DFT results

ZrSiS (P4/nmm) by PBEsol (remark: without LO-TO splitting) => top zone-centre optical mode 368 cm⁻¹; vs observed: highest zone-centre phonon 347 cm⁻¹ (tetragonal PbFCl-type, single crystal, 300 K, Raman spectroscopy)
In2AlP3 (P-3m1), P3m1 order with 33% unlike pairs by PET-OMAD-S (machine-learned potential) => enthalpy of formation -0.12 eV/atom
L12 LuAl₃ by PBE => ρ_calc 5.769 g cm⁻³, average distance from each atom to its closest neighbor 2.964 Å, a-axis length 4.192 Å, mean bond length between the Al site and its 12 nearest neighbours 2.964 Å; vs observed: a = 4.187 Å (powder)
YRu₂ (P6₃/mmc) by AM05 => DOS near E_F (about ±0.4 eV) 1.121 states/eV per atom
AlBN₂ (Pmm2) by HSE06@PBE => theoretical minimum direct energy gap 4.279 eV
PtSSe (P3̄m1), P-3m1 order with 12% unlike pairs by LDA (remark: doubtful) => DOS near E_F (about ±0.4 eV) 0.221 states/eV per atom
NaBiSe₂ (Fd3̄m) by rev-vdW-DF2 (remark: doubtful: it includes the strain energy of another functional's geometry) => enthalpy of formation -0.74 eV/atom
zinc(II) sulfide (ZnS) (P4₂/mnm) by r2SCAN => theoretical minimum direct energy gap 2.927 eV; vs observed: ZnS (sphalerite, F-43m): band gap 3.6 eV (at Γ)